Simulation summary

Compound, Space group, Case, Functional, Result, experiment
Zr₄AlN₃, P6₃/mmc, -, MACE-MPA-0 (machine-learned potential), atomic volume 14.4 A^3/atom, -
CoNiSi₄, R-3m, +2% biaxial strain in the (0001) plane, GGA-PBEsol, electronic density of states near the Fermi level (within about 0.2 eV) 0.196 states/eV per atom; strain energy E_s 11.03 meV/atom, -
Heusler Co2MnGa, Fm-3m, "+4.5% uniaxial strain along [110], other dimensions held", GGA-PBEsol, total magnetic moment per atom 1.03 μB per atom, "unstrained Co2MnGa (L21 full Heusler (Cu2MnAl type), Fm-3m): saturation moment per atom 1.012 μB (magnetometry)"
indium monosulfide (InS), Pnnm, +2.4% biaxial strain in the (100) plane, GGA-PBE, m_e* 0.40 m₀, "unstrained InS (orthorhombic, Pnnm): electron mass 0.4 m_e"
Co₂AgCu₂, R-3m, +1.2% biaxial strain in the (0001) plane, GGA-PBE, atomic volume 13.0 A^3/atom, -
Mn₃FeP₄, Pm, -, RPBE, total magnetic moment per atom 0.58 μB per atom, -
SiGe₅N₈, I-4, +0.75% biaxial strain in the (001) plane, PBE0, calculated minimum direct band gap 4.378 eV, -
boron phosphide (BP), P6₃mc, on the lattice of BAs, GGA-PBE, calculated energy gap 1.48 eV, "unstrained BP (adamantine, F-43m): band gap 2.0 eV (300 K)"
Ca₂ZrSnO₆, P4/mmm, -, AM05, m_e* 0.33 m₀, -
Si2GeO6, C2, +1.6% biaxial strain in the (010) plane, HSE06@PBE, calculated energy gap 6.39 eV, -
Ge₃Si₁₃, Pm, -1.5% biaxial strain in the (001) plane, Tersoff (force field), strain energy E_s 6.114 meV/atom; mean biaxial stress (tension positive) -3.250 GPa, -
NiZr, Pm-3m, -, LDA+SOC, electronic density of states near the Fermi level (within about 0.2 eV) 1.125 states/eV per atom; avg. Fermi velocity v_F 4.438 10⁵ m/s, -